Q: What does r²SCAN give for ZrPd5Al4 in P4/mmm?
A: The volume is 15.0 Å³/atom.

Q: What does r²SCAN give for Fe4AlGe in #12?
A: The volume is 12.4 Å³/atom.

Task: estimate the r²SCAN result for Mg5Zr in #12.
Answer: volume 22.4 Å³/atom

Q: What does r²SCAN give for Pd3Ag6Au2 in P-1?
A: The volume is 16.6 Å³/atom.

Task: estimate the r²SCAN result for TiCoRuGa in #216.
Answer: volume 13.0 Å³/atom

Task: estimate the r2SCAN+U result for Bi17W3O33 in #1.
Answer: volume 16.1 Å³/atom

Task: estimate the r²SCAN result for Zr2Ta4C3P3 in #15.
Answer: volume 14.1 Å³/atom

Q: What does r²SCAN give for Mg2HfS4 in #91?
A: The volume is 21.4 Å³/atom.

Q: What does r2SCAN+U give for chromium niobate in #13?
A: The volume is 10.7 Å³/atom.

Q: What does r2SCAN+rVV10 give for LiCeBr5 in #15?
A: The volume is 33.8 Å³/atom.

Q: What does r²SCAN give for strontium disilicide in #164?
A: The volume is 23.5 Å³/atom.
In the lab, SrSi2 (P4132) shows a volume of 23.26 Å³/atom (diffraction).

Q: What does r²SCAN give for Ba2HIO6 in #8?
A: The volume is 14.8 Å³/atom.

Q: What does r²SCAN give for Nb5Mo4Au in #123?
A: The volume is 17.0 Å³/atom.

Task: estimate the r2SCAN+U result for K2NaUBr6 in #14.
Answer: volume 34.6 Å³/atom

Q: What does r²SCAN give for BaCd2F7 in #139?
A: The volume is 13.7 Å³/atom.

Q: What does r²SCAN give for Ir5CuAl4 in #123?
A: The volume is 13.3 Å³/atom.

Task: estimate the r²SCAN result for Ni15RhGe4 in P4/mmm.
Answer: volume 11.2 Å³/atom

Task: estimate the r²SCAN result for Ba2NiP3 in #14.
Answer: volume 24.1 Å³/atom

Q: What does r²SCAN give for La2Ir3Ga in #166?
A: The volume is 19.1 Å³/atom.

Task: estimate the r²SCAN result for U3Co2Ge7 in #65.
Answer: volume 18.2 Å³/atom

Task: estimate the r²SCAN result for FrV2S4 in Pnnm.
Answer: volume 23.7 Å³/atom

Task: estimate the r2SCAN+U+rVV10 result for CsBaFe2Cl8 in #12.
Answer: volume 31.3 Å³/atom

Q: What does r²SCAN give for LaCoN3 in #2?
A: The volume is 13.6 Å³/atom.

Task: estimate the r²SCAN result for W2Mo in #69.
Answer: volume 15.8 Å³/atom

Q: What does r²SCAN give for FrGeF5 in Imma?
A: The volume is 19.1 Å³/atom.

Task: estimate the r2SCAN+rVV10 result for AmCdBi2 in #139.
Answer: volume 28.4 Å³/atom

Q: What does r2SCAN+rVV10 give for Yb3Cu2O4Br2 in #139?
A: The volume is 15.6 Å³/atom.

Task: estimate the r2SCAN+U+rVV10 result for CoVBr6 in C2/m.
Answer: volume 27.6 Å³/atom

Q: What does r²SCAN give for YWB4 in #55?
A: The volume is 10.6 Å³/atom.

Q: What does r²SCAN give for Zr2Fe5SiB2 in #6?
A: The volume is 11.5 Å³/atom.

Q: What does r²SCAN give for Sr3NiSn3 in #12?
A: The volume is 29.9 Å³/atom.

Task: estimate the r²SCAN result for Sr2CoAuN in #123.
Answer: volume 20.9 Å³/atom